DFT results

RbMn4VO7 (space group Cmc21) by r2SCAN -> highest spin magnetic moment among all atomic sites 4.360 Bohr magnetons
ScBiMn$_2$O$_6$ (space group R3), +3.6% strain applied along the [0001] axis by PBE -> highest spin magnetic moment among all atomic sites 3.537 Bohr magnetons
K$_3$PtFeO$_4$ (space group Cmcm) by r2SCAN -> highest spin magnetic moment among all atomic sites 2.810 Bohr magnetons
ilmenite-type manganese metastannate (space group R-3), +1.5% equibiaxial strain in (0001) by LDA -> highest spin magnetic moment among all atomic sites 4.715 Bohr magnetons
KEuPd$_5$Zn$_5$ (space group Cmm2) by PBEsol -> highest spin magnetic moment among all atomic sites 6.509 Bohr magnetons
Sr3CrMnO7 (space group Aea2) by PBE+U -> highest spin magnetic moment among all atomic sites 3.020 Bohr magnetons
ZrTi$_2$VO$_8$ (space group Cmm2) by PBE -> highest spin magnetic moment among all atomic sites 0.929 Bohr magnetons
LiMn$_3$Co$_2$O$_8$ (space group Cm) by PBE+U -> highest spin magnetic moment among all atomic sites 3.860 Bohr magnetons
LuCoMnO$_4$ (space group R3m) by r2SCAN -> highest spin magnetic moment among all atomic sites 3.773 Bohr magnetons
AgFePO$_4$ (space group P2$_1$/c) by PBE+U -> highest spin magnetic moment among all atomic sites 3.740 Bohr magnetons
Pd$_3$VCrBi$_4$ (space group P6$_3$/mmc) by PBE -> highest spin magnetic moment among all atomic sites 2.740 Bohr magnetons
rutile-type manganese(II) fluoride by HSE03 (remark: not the ground state) -> highest spin magnetic moment among all atomic sites 4.652 Bohr magnetons [expt.: ordered moment = 5 μB (rutile, for Mn)]
silver chromium disulfide (space group C2/m) by PBEsol -> highest spin magnetic moment among all atomic sites 2.588 Bohr magnetons [expt.: AgCrS2 (R3m): ordered moment = 2.66 μB (for Cr, at 1.5 K, by neutron diffraction, on a powder)]
Na$_2$Ni$_2$Si$_2$O$_7$ (space group Ama2) by r2SCAN -> highest spin magnetic moment among all atomic sites 1.700 Bohr magnetons
CdNiO$_2$ (space group R-3m) by PBEsol -> highest spin magnetic moment among all atomic sites 1.462 Bohr magnetons
Rb$_2$MnHgF$_6$ (space group I4/mmm) by PBE+U -> highest spin magnetic moment among all atomic sites 4.620 Bohr magnetons
Na$_2$LaNdO$_4$ (space group I-4m2), +3% [110] uniaxial strain, lateral dimensions fixed by PBEsol (remark: doubtful: the cells may be in different spin or electronic states, so their differences needn't come from the stated change) -> highest spin magnetic moment among all atomic sites 2.835 Bohr magnetons, total energy per atom referenced to zero strain -29.04 meV atom⁻¹
BaPb$_3$V$_4$O$_{12}$ (space group R-3) by r2SCAN -> highest spin magnetic moment among all atomic sites 0.960 Bohr magnetons
NiAs-type manganese selenide, +1% [1-100] uniaxial strain, lateral dimensions fixed by PBEsol -> highest spin magnetic moment among all atomic sites 3.937 Bohr magnetons
CsAlMnO$_4$ (space group Imm2) by r2SCAN -> highest spin magnetic moment among all atomic sites 2.810 Bohr magnetons
Pt$_2$HgV$_2$O$_8$ (space group Fddd) by r2SCAN -> highest spin magnetic moment among all atomic sites 0.000 Bohr magnetons
KBiV2O6 (space group P4mm) by PBE+U -> highest spin magnetic moment among all atomic sites 1.030 Bohr magnetons
chromium tribromide, sheet, ε$_{biax}$ = +1% in plane by WC -> highest spin magnetic moment among all atomic sites 3.251 Bohr magnetons
RbGe3VO9 (space group P-6c2) by PBE+U -> highest spin magnetic moment among all atomic sites 0.000 Bohr magnetons